Calculated properties

In experiments on YAlO3 (Pnma), the longitudinal speed of sound is 8.127 km/s (isotropic value from measured K). In experiments on YAlO3 (perovskite structure, Pnma), the transverse speed of sound is 4.57 km/s (polycrystal). With PBE, we obtain for cubic perovskite yttrium orthoaluminate an elastic stiffness constant C44 of 146.0 GPa, a Poisson's ratio (Voigt–Reuss–Hill average) of 0.221, an isotropic aggregate VP of 8.480 km s⁻¹, an isotropic aggregate VS of 5.074 km s⁻¹ and a Debye temperature from elastic constants of 769.8 K.
Calculations on HfTiN2 (P4/mmm) with PET-OMat-S (machine-learned potential) yield an elastic stiffness constant C44 of 111.3 GPa, a Poisson's ratio (Voigt–Reuss–Hill average) of 0.272, an isotropic aggregate VP of 6.769 km s⁻¹, an isotropic aggregate VS of 3.791 km s⁻¹ and a Debye temperature from elastic constants of 568.6 K.
In the lab, MgAg (Pm-3m) shows a C44 of 47.5 GPa (at 300 K, by ultrasonic pulse-echo, on a single crystal). Calculations on B2 MgAg (Pm-3m) with PBE yield an elastic stiffness constant C44 of 48.91 GPa, a Poisson's ratio (Voigt–Reuss–Hill average) of 0.311, an isotropic aggregate VP of 4.130 km s⁻¹, an isotropic aggregate VS of 2.163 km s⁻¹ and a Debye temperature from elastic constants of 272.3 K.
With SevenNet-0 (machine-learned potential), we obtain for the Ni-Ag-In-Bi compound Ni2AgInBi (P3m1) an elastic stiffness constant C44 of 17.56 GPa, a Poisson's ratio (Voigt–Reuss–Hill average) of 0.397, an isotropic aggregate VP of 3.412 km s⁻¹, an isotropic aggregate VS of 1.413 km s⁻¹ and a Debye temperature from elastic constants of 179.1 K.
When Ag (Fm-3m) is measured, the C44 is 45.4 GPa (fcc, single crystal, 298 K, adiabatic), the Poisson's ratio is 0.38 (298 K), the longitudinal speed of sound is 3.65 km/s (polycrystal, 295 K), the transverse speed of sound is 1610 m/s (298 K) and the Debye temperature is 210 K (calorimetric, specific heat). Calculations on Ag (silver) (Fm-3m) with PBE yield an elastic stiffness constant C44 of 43.40 GPa, a Poisson's ratio (Voigt–Reuss–Hill average) of 0.365, an isotropic aggregate VP of 3.465 km s⁻¹, an isotropic aggregate VS of 1.596 km s⁻¹ and a Debye temperature from elastic constants of 203.8 K.
With MACE-MPA-0 (machine-learned potential), we obtain for BiRuO3 (bismuth ruthenium oxide) (R3m) an elastic stiffness constant C44 of 45.19 GPa, a Poisson's ratio (Voigt–Reuss–Hill average) of 0.338, an isotropic aggregate VP of 4.445 km s⁻¹, an isotropic aggregate VS of 2.200 km s⁻¹ and a Debye temperature from elastic constants of 308.9 K.
With SevenNet-l3i5 (machine-learned potential), we obtain for the Co-Zn compound CoZn3 (P4_2/mnm) an elastic stiffness constant C44 of 46.48 GPa.
With PET-OMAD-S (machine-learned potential), we obtain for Ga4PAs2Sb (R3m) an elastic stiffness constant C44 of 31.51 GPa.
With PET-OMat-S (machine-learned potential), we obtain for the Hf-Ta-Fe compound HfTa2Fe (P4/mmm) an elastic stiffness constant C44 of 61.07 GPa, a Poisson's ratio (Voigt–Reuss–Hill average) of 0.355, an isotropic aggregate VP of 3.998 km s⁻¹, an isotropic aggregate VS of 1.897 km s⁻¹ and a Debye temperature from elastic constants of 246.2 K.
Calculations on Si4Ge5C (R3m) with PET-MAD-S 1.6 (machine-learned potential) yield an elastic stiffness constant C44 of 49.38 GPa.
With MACE-MPA-0 (machine-learned potential), we obtain for the Ni-Ag-Cu-Sn compound Ni4AgCuSn2 (R-3m) an elastic stiffness constant C44 of 28.23 GPa.
With SevenNet-l3i5 (machine-learned potential), we obtain for Hf3W3Al2C4 (hafnium tungsten aluminum carbide) (P3m1) an elastic stiffness constant C44 of 46.22 GPa, a Poisson's ratio (Voigt–Reuss–Hill average) of 0.381, an isotropic aggregate VP of 4.397 km s⁻¹, an isotropic aggregate VS of 1.927 km s⁻¹ and a Debye temperature from elastic constants of 268.7 K.
Calculations on La6ZnSiC2 (P4/mmm) with SevenNet-l3i5 (machine-learned potential) yield an elastic stiffness constant C44 of 18.75 GPa.
With SevenNet-0 (machine-learned potential), we obtain for Pb2SnSe3 (lead tin selenide) (P-3m1) an elastic stiffness constant C44 of 32.25 GPa, a Poisson's ratio (Voigt–Reuss–Hill average) of 0.310, an isotropic aggregate VP of 3.031 km s⁻¹, an isotropic aggregate VS of 1.592 km s⁻¹ and a Debye temperature from elastic constants of 171.8 K.
Calculations on CaZrP2 (calcium zirconium phosphide) (R-3m) with MACE-MPA-0 (machine-learned potential) yield an elastic stiffness constant C44 of 64.78 GPa, a Poisson's ratio (Voigt–Reuss–Hill average) of 0.209, an isotropic aggregate VP of 6.332 km s⁻¹, an isotropic aggregate VS of 3.838 km s⁻¹ and a Debye temperature from elastic constants of 455.4 K.
Calculations on Y2CaSe4 (yttrium calcium selenide) (Fd-3m) with PBE yield an elastic stiffness constant C44 of 18.77 GPa, a Poisson's ratio (Voigt–Reuss–Hill average) of 0.393, an isotropic aggregate VP of 3.927 km s⁻¹, an isotropic aggregate VS of 1.652 km s⁻¹ and a Debye temperature from elastic constants of 177.2 K.
With GFN1-xTB (tight binding), we obtain for Ga5PAs4 (R3m) an elastic stiffness constant C44 of 27.91 GPa, a Poisson's ratio (Voigt–Reuss–Hill average) of 0.274, a Vickers hardness HV from an empirical formula of 4.726 GPa, an isotropic aggregate VP of 4.594 km s⁻¹, an isotropic aggregate VS of 2.564 km s⁻¹ and a Debye temperature from elastic constants of 295.9 K.
Calculations on PbSi5C6 (P3m1) with MACE-MPA-0 (machine-learned potential) yield an elastic stiffness constant C44 of 96.48 GPa.
Calculations on CdMg4SeTe4 (R-3m) with MACE-MPA-0 (machine-learned potential) yield an elastic stiffness constant C44 of 20.48 GPa, a Poisson's ratio (Voigt–Reuss–Hill average) of 0.289, an isotropic aggregate VP of 3.792 km s⁻¹, an isotropic aggregate VS of 2.066 km s⁻¹ and a Debye temperature from elastic constants of 231.7 K.
With SevenNet-0 (machine-learned potential), we obtain for Zr10Al3P3 (P-62m) an elastic stiffness constant C44 of 27.85 GPa, a Poisson's ratio (Voigt–Reuss–Hill average) of 0.368, an isotropic aggregate VP of 4.952 km s⁻¹, an isotropic aggregate VS of 2.265 km s⁻¹ and a Debye temperature from elastic constants of 281.1 K.
With rVV10, we obtain for romarchite (tin monoxide) an elastic stiffness constant C44 of 23.56 GPa and a Poisson's ratio (Voigt–Reuss–Hill average) of 0.262.
Calculations on Cd2HfTiO6 (R3) with MACE-MPA-0 (machine-learned potential) yield an elastic stiffness constant C44 of 32.88 GPa, a Poisson's ratio (Voigt–Reuss–Hill average) of 0.337, an isotropic aggregate VP of 4.886 km s⁻¹, an isotropic aggregate VS of 2.420 km s⁻¹ and a Debye temperature from elastic constants of 342.5 K.
Calculations on InAlPSb (P3m1) with PBE (remark: doubtful) yield an elastic stiffness constant C44 of 21.31 GPa, a Poisson's ratio (Voigt–Reuss–Hill average) of 0.284, a Vickers hardness HV from an empirical formula of 3.963 GPa, an isotropic aggregate VP of 4.479 km s⁻¹, an isotropic aggregate VS of 2.462 km s⁻¹ and a Debye temperature from elastic constants of 268.3 K.
Calculations on Ta2Zr4CN5 (P3m1) with PET-OMat-S (machine-learned potential) yield an elastic stiffness constant C44 of 91.24 GPa, a Poisson's ratio (Voigt–Reuss–Hill average) of 0.295, an isotropic aggregate VP of 6.545 km s⁻¹, an isotropic aggregate VS of 3.528 km s⁻¹ and a Debye temperature from elastic constants of 508.8 K.
Calculations on NaCl-type scandium antimonide with PBEsol yield an elastic stiffness constant C44 of 23.49 GPa, a Poisson's ratio (Voigt–Reuss–Hill average) of 0.277, an isotropic aggregate VP of 4.661 km s⁻¹, an isotropic aggregate VS of 2.587 km s⁻¹ and a Debye temperature from elastic constants of 295.6 K.
Calculations on NbSiC2 (P3m1) with PET-MAD-S 1.6 (machine-learned potential) yield an elastic stiffness constant C44 of 74.53 GPa, a Poisson's ratio (Voigt–Reuss–Hill average) of 0.278, an isotropic aggregate VP of 8.275 km s⁻¹, an isotropic aggregate VS of 4.586 km s⁻¹ and a Debye temperature from elastic constants of 659.4 K.
With PET-OMAD-S (machine-learned potential), we obtain for In2SbP (P-4m2) an elastic stiffness constant C44 of 29.72 GPa, a Poisson's ratio (Voigt–Reuss–Hill average) of 0.301, a Vickers hardness HV from an empirical formula of 3.541 GPa, an isotropic aggregate VP of 3.927 km s⁻¹, an isotropic aggregate VS of 2.095 km s⁻¹ and a Debye temperature from elastic constants of 225.0 K.
Calculations on the Mo-Sn compound MoSn2 (P6_422) with MACE-MPA-0 (machine-learned potential) yield an elastic stiffness constant C44 of 48.34 GPa.
With PET-OMAD-S (machine-learned potential), we obtain for GaAlAsSb (P3m1) an elastic stiffness constant C44 of 24.98 GPa.
With PBEsol, we obtain for BiF3 (bismuth trifluoride) (Pm-3m) an elastic stiffness constant C44 of 6.37 GPa and a Poisson's ratio (Voigt–Reuss–Hill average) of 0.346.
Calculations on WMoRh6 (P-6m2) with MACE-MPA-0 (machine-learned potential) yield an elastic stiffness constant C44 of 123.4 GPa, a Poisson's ratio (Voigt–Reuss–Hill average) of 0.295, an isotropic aggregate VP of 6.293 km s⁻¹, an isotropic aggregate VS of 3.395 km s⁻¹ and a Debye temperature from elastic constants of 464.5 K.
In experiments on Pd (Fm-3m), the C44 is 72 GPa (single crystal), the Poisson's ratio is 0.39 (fcc), the longitudinal speed of sound is 4540 m/s (fcc, 293 K), the transverse speed of sound is 1932 m/s (polycrystal, 293 K) and the Debye temperature is 275 K (fcc, calorimetric, approximate). With optB88-vdW, we obtain for Pd (palladium) (Fm-3m) an elastic stiffness constant C44 of 66.78 GPa, a Poisson's ratio (Voigt–Reuss–Hill average) of 0.389, an isotropic aggregate VP of 4.383 km s⁻¹, an isotropic aggregate VS of 1.867 km s⁻¹ and a Debye temperature from elastic constants of 253.1 K.